Within HSE03, monoclinic Ba<sub>4</sub>Hg<sub>2</sub>BiAsSb<sub>2</sub> in Pm, #6 is found to have an average volume per atom of 36.9 Å³ per atom. Within PBEsol, orthorhombic LiAgO<sub>2</sub> in Pmna, #53 is found to have a ΔH<sub>f</sub> of -0.83 eV/atom. Within LAK, cubic NbRuMo<sub>2</sub> in F-43m, #216 is found to have a mean density of states in a window of roughly ±0.2 eV centred on E<sub>F</sub> of 0.878 states/eV per atom. Within HSE12s, hexagonal Li<sub>3</sub>Zn in P-6m2, #187 is found to have a calculated band gap of 0.00 eV. Within PBEsol, Mg2Hg2Se3Te in P3m1 (+2% biaxial strain in the (0001) plane, other dimensions held) is found to have an E(ε) − E(0) of 7.206 meV/atom and a mean biaxial stress (tension positive) of 1.904 GPa. Within Stillinger-Weber (force field), triclinic Zn<sub>3</sub>CdSSe<sub>2</sub>Te in P1, #1 (+1.6% uniaxial strain along [001], other dimensions held) is found to have an E(ε) − E(0) of 2.262 meV/atom and a uniaxial stress σ (positive in tension) of 1.796 GPa. Within r²SCAN, tetragonal In<sub>2</sub>GaAsSb<sub>2</sub> in I-4m2, #119 is found to have a ΔH<sub>f</sub> of -0.27 eV/atom. hexagonal Mg<sub>3</sub>ZnNi<sub>2</sub>In<sub>3</sub> in P-62m, #189 was studied in r²SCAN, where its calculated band gap equals 0.00 eV. Within r²SCAN, monoclinic calcium pyrophosphate in C2/m, #12 is found to have a ΔH<sub>f</sub> of -3.03 eV/atom. Experimentally, Ca2P2O7 (β, P41) has a formation enthalpy of -798 kcal/mol, or -3.146 eV/atom (298 K). Within LDA, orthorhombic Ta<sub>2</sub>Mo<sub>3</sub>W in Cmmm, #65 is found to have a mean density of states in a window of roughly ±0.4 eV centred on E<sub>F</sub> of 0.532 states/eV per atom. trigonal InGa<sub>3</sub>Sb<sub>2</sub> in P-3m1, #164 was studied in HSE06, where its average volume per atom equals 23.6 Å³ per atom. tetragonal iron(III) tantalate in I-4m2, #119 (-3.6% biaxial strain in the (001) plane) was studied in r2SCAN+rVV10, where its average volume per atom equals 12.0 Å³ per atom. orthorhombic Ba<sub>2</sub>Zn<sub>2</sub>Al in Immm, #71 (on the lattice of Sr2Zn2Al) was studied in LDA, where its mean density of states in a window of roughly ±0.2 eV centred on E<sub>F</sub> equals 0.728 states/eV per atom. Within MN12-SX, trigonal KLiBe<sub>2</sub>Sb<sub>2</sub> in P-3m1, #164 is found to have a calculated minimum direct band gap of 1.545 eV. orthorhombic SrCa<sub>2</sub>SSe<sub>2</sub> in Immm, #71 was studied in PET-MAD-S 1.6 (machine-learned potential), where its ΔH<sub>f</sub> equals -2.38 eV/atom. Within MACE-MPA-0 (machine-learned potential), monoclinic Sr<sub>2</sub>Ca<sub>2</sub>SiGeO<sub>8</sub> in C2, #5 is found to have a ΔH<sub>f</sub> of -2.93 eV/atom. cubic aluminum antimonide in F-43m, #216 (+2.25% shear strain between [110] and [001]) was studied in PBEsol, where its E(ε) − E(0) equals 1.719 meV/atom and its stress in shear equals 0.837 GPa. rhombohedral CdZn<sub>3</sub>Se<sub>4</sub> in R3m, #160 was studied in r²SCAN (remark: doubtful), where its phonon thermal conductivity along the c-axis at room temperature equals 5.019 W/(m·K). Within r²SCAN, NbTi in Cmmm is found to have a ρ<sub>calc</sub> of 6.683 g cm⁻³, a mean nearest-neighbor separation of 2.824 angstrom, a unit-cell parameter a of 3.270 angstrom, a b lattice parameter of 4.604 angstrom, a lattice parameter c of 4.647 angstrom and a mean Ti-site bond distance (CN = 12) of 2.978 angstrom. chalcopyrite cadmium silicon arsenide was studied in PBEsol, where its average volume per atom equals 23.8 Å³ per atom. Within r²SCAN, CaCo2As2 in P-3m1 is found to have a mean density of states in a window of roughly ±0.2 eV centred on E<sub>F</sub> of 0.786 states/eV per atom. Within vdW-DF, tetragonal ZrIr<sub>2</sub>Ga in I4/mmm, #139 (remark: doubtful: it includes the strain energy of another functional's geometry) is found to have a ΔH<sub>f</sub> of -0.73 eV/atom. trigonal Cd<sub>3</sub>ZnS<sub>4</sub> in P3m1, #156 was studied in GLLB-SC, where its calculated band gap equals 2.47 eV. monoclinic RbCsAg<sub>3</sub>AuAs<sub>2</sub> in Cm, #8 was studied in r²SCAN, where its ρ<sub>calc</sub> equals 5.435 g cm⁻³, its mean nearest-neighbor separation equals 2.781 angstrom, its unit-cell parameter a equals 16.60 angstrom, its b lattice parameter equals 5.805 angstrom, its lattice parameter c equals 5.883 angstrom and its β angle of the conventional unit cell equals 106.7 °. rhombohedral BaMg<sub>8</sub>As<sub>6</sub> in R-3, #148 was studied in PBEsol, where its ΔH<sub>f</sub> equals -0.68 eV/atom. Within PET-MAD-S 1.6 (machine-learned potential), scheelite SrWO4 in I41/a is found to have a lattice thermal conductivity at room temperature, averaged over x, y and z of 3.042 W/(m·K), a κ<sub>L</sub> (⊥ c, 300 K) of 3.267 W/(m·K), a phonon thermal conductivity along the c-axis at room temperature of 2.592 W/(m·K) and a Tr(κ<sub>L</sub>)/3 at room temperature with zero isotopic mass variance of 3.060 W/(m·K). When SrWO4 (I41/a) is measured, the thermal conductivity is 3 W/(m K) (single crystal, 298 K), the thermal conductivity is 3.133 W/(m K) (in the basal plane, 303.15 K, laser flash diffusivity with DSC specific heat) and the thermal conductivity is 2.948 W/(m K) (along c, 303.15 K, laser flash diffusivity with DSC specific heat). Within HSE06, orthorhombic BaSr<sub>2</sub>SiO<sub>5</sub> in Fmmm, #69 (remark: doubtful: it includes the strain energy of another functional's geometry) is found to have an enthalpy of mixing ΔH<sub>mix</sub> from the I4/mcm end members Ba<sub>3</sub>SiO<sub>5</sub> and Sr<sub>3</sub>SiO<sub>5</sub> of 44.47 meV/atom. tetragonal Ta<sub>2</sub>NbSb in P4<sub>2</sub>/mmc, #131 was studied in HSE03+SOC, where its calculated band gap equals 0.00 eV. PbHg3TeSe3 in Cm was studied in TASK (remark: doubtful), where its m<sub>e</sub>* equals 0.30 m0. rhombohedral PbHgSe<sub>2</sub> in R3m, #160 was studied in DD-r2SCANH, where its calculated minimum direct band gap equals 1.263 eV. Within r²SCAN, cubic Y<sub>2</sub>ZnAl in Fm-3m, #225 is found to have a ρ<sub>calc</sub> of 4.845 g cm⁻³, a mean nearest-neighbor separation of 3.110 angstrom, a unit-cell parameter a of 7.182 angstrom and a mean Y-site bond distance (CN = 8) of 3.110 angstrom. chalcostibite copper antimony disulfide (+2.4% biaxial strain in the (100) plane, other dimensions held) was studied in HSE06, where its calculated minimum direct band gap equals 1.333 eV. In experiments on unstrained CuSbS2 (orthorhombic chalcostibite, Pnma), the smallest direct gap is 1.41 eV (powder, UV-VIS-NIR diffuse reflectance).